DFT results

monoclinic GeHfSe₈SiZr (P2, No. 3), superlattice with 2/2 periodicity; r2SCAN; calculated electronic band gap: 0.00 eV
hexagonal CdNi₃ (P6₃/mmc, No. 194); rev-vdW-DF2; calculated electronic band gap: 0.00 eV
orthorhombic Ag₂CuMgSc₄ (Amm2, No. 38), superlattice with 1/1 periodicity; AM05; calculated electronic band gap: 0.00 eV
monoclinic Br₄Cl₄TiZr (P2, No. 3), superlattice with 1/1 periodicity; HSE06+D3; calculated electronic band gap: 3.21 eV
GaBiAl2O6 (R3), 2 + 2 superlattice; HSE06; calculated electronic band gap: 3.66 eV
orthorhombic Ga (Cmcm, No. 63); HSE06; calculated electronic band gap: 0.00 eV [experimental value: Ga (Cmce): band gap 0 eV (a metal, no gap)]
orthorhombic Cu₃Ni₃Ti₄ (Cmme, No. 67), superlattice with 2/2 periodicity; HSEsol; calculated electronic band gap: 0.00 eV
trigonal Cu₃MoNi₃Ta (P3m1, No. 156), superlattice with 2/2 periodicity; r2SCAN; calculated electronic band gap: 0.00 eV